Computed values

Task: estimate the LDA result for CoMgO2 (No. 8) (+1% biaxial strain parallel to (100)).
Answer: net spin moment 0.0 Bohr magnetons per atom

Q: What does PBE give for Re2Se3Te (P3m1)?
A: The net spin moment is 0.1 Bohr magnetons per atom.

Task: estimate the PBE result for AlAgMn2 (No. 123) (FM spin arrangement).
Answer: net spin moment 1.4 Bohr magnetons per atom

Task: estimate the PBE result for SnFeCu2S4 (No. 121) (uniaxially strained by +4.5% along [110], zero transverse strain).
Answer: net spin moment 0.5 Bohr magnetons per atom

Q: What does PBE+U give for EuAg6In6 (Immm)?
A: The net spin moment is 0.6 Bohr magnetons per atom.

Task: estimate the r²SCAN result for VNb2KO8 (No. 59).
Answer: net spin moment 0.0 Bohr magnetons per atom

Q: What does PBE give for a nanosheet of MoVSe2Te2 (in the unit cell of WMoSe2Te2)?
A: The net spin moment is 0.1 Bohr magnetons per atom.

Q: What does PBE give for FeAgS2O8 (No. 12)?
A: The net spin moment is 0.4 Bohr magnetons per atom.

Task: estimate the PBE result for ReMoTe4 (No. 187).
Answer: net spin moment 0.1 Bohr magnetons per atom

Task: estimate the r²SCAN result for Heusler MnCo2Si.
Answer: net spin moment 1.2 Bohr magnetons per atom
Experiment gives it a net moment of 1.24 μB/atom (at 5 K, by SQUID magnetometry, on a polycrystal).

Task: estimate the PBEsol result for Ni3Li3TeO8 (No. 166) (-0.8% biaxial strain parallel to (0001)).
Answer: net spin moment 0.3 Bohr magnetons per atom

Task: estimate the HSE06 result for FeBaO3 (No. 221) (+2.25% [001]/[110] shear strain).
Answer: net spin moment 0.8 Bohr magnetons per atom
Experiment gives unstrained FeBaO3 (cubic perovskite, Pm-3m) a saturation moment per atom of 0.7 μB (powder, in a saturating field, magnetisation).

Task: estimate the LDA result for PtCrTe4 (No. 10).
Answer: net spin moment 0.5 Bohr magnetons per atom

Task: estimate the PBE result for In2Co3 (No. 164) (remark: not the ground state).
Answer: net spin moment 0.8 Bohr magnetons per atom

Task: estimate the PBE result for Na2NiTiO4 (P2/m) (+1.5% biaxial strain in the (100) plane, other dimensions held).
Answer: net spin moment 0.2 Bohr magnetons per atom

Q: What does PBEsol give for Ni5Pt4Fe2Mn (No. 25) (+3% strain applied along the [100] axis)?
A: The net spin moment is 1.2 Bohr magnetons per atom.

Q: What does WC give for D022 Pd3V (No. 139) (remark: not the ground state)?
A: The net spin moment is 0.1 Bohr magnetons per atom.

Task: estimate the mBJ result for WNiO4 (No. 13) (+1.5% biaxial (001) strain at constant perpendicular cell length).
Answer: net spin moment 0.3 Bohr magnetons per atom

Q: What does PBE give for DyPtBi (F-43m) (-0.5% biaxial strain in the (001) plane) (remark: doubtful: the cells may be in different spin or electronic states, so their differences needn't come from the stated change)?
A: The net spin moment is 1.6 Bohr magnetons per atom.

Q: What does PBEsol give for CrF2 (P42/mnm) (remark: not the ground state)?
A: The net spin moment is 0.0 Bohr magnetons per atom.

Task: estimate the PBE result for tetrataenite (FeNi).
Answer: net spin moment 1.6 Bohr magnetons per atom
Measurements on Fe0.5Ni0.5 (alloy, Fm-3m) find a saturation moment per atom of 1.56 μB (single crystal, 300 K, disordered, volume magnetization).

Task: estimate the LDA result for beta-MnB (under an applied pressure of 3 GPa).
Answer: net spin moment 0.9 Bohr magnetons per atom
Measurements on MnB (Pnma) at ambient pressure find a saturation moment per atom of 0.96 μB (extrapolated to 0 K).

Task: estimate the r²SCAN result for L12 GaFe3 (+3% strain applied along the [001] axis).
Answer: net spin moment 1.8 Bohr magnetons per atom

Q: What does vdW-DF-cx give for Ti3Se4 (C2/m) (+1.5% shear strain between [001] and [010])?
A: The net spin moment is 0.1 Bohr magnetons per atom.